Simulation summary

Q: What does GGA-PBE give for trigonal Al2NP (P3m1)?
A: The volume per atom is 15.3 Å3/atom.

Task: estimate the MACE-MPA-0 (machine-learned potential) result for hexagonal LaMoGe3 (P6_3/mmc).
Answer: volume per atom 20.1 Å3/atom

Q: What does GGA-PBE give for rhombohedral MgSiO3 (R32)?
A: The volume per atom is 8.9 Å3/atom.
Experimentally, MgSiO3 (Pbca) has a volume of 10.42 Å³/atom (diffraction).

Task: estimate the optB88-vdW result for rhombohedral In4Te3 (R-3m).
Answer: volume per atom 32.3 Å3/atom
In experiments on In4Te3 (Pnnm), the volume is 31.62 Å³/atom (diffraction).

Task: estimate the PET-MAD-S 1.6 (machine-learned potential) result for trigonal Mg5ZnO6 (P31m).
Answer: volume per atom 11.8 Å3/atom

Task: estimate the PBE+D3(BJ) result for 1T-TiSe2 (pressure: 2 GPa).
Answer: volume per atom 19.7 Å3/atom
Measurements on TiSe2 (P-3m1) at ambient pressure find a volume of 21.60 Å³/atom (diffraction).

Task: estimate the GGA-PBEsol result for rhombohedral CrTiCN (R3m) ((0001) in-plane biaxial strain of -3%).
Answer: volume per atom 8.6 Å3/atom

Q: What does GGA-PBEsol give for rhombohedral ZnSnN2 (R3m) ((0001) in-plane biaxial strain of +2%)?
A: The volume per atom is 13.9 Å3/atom.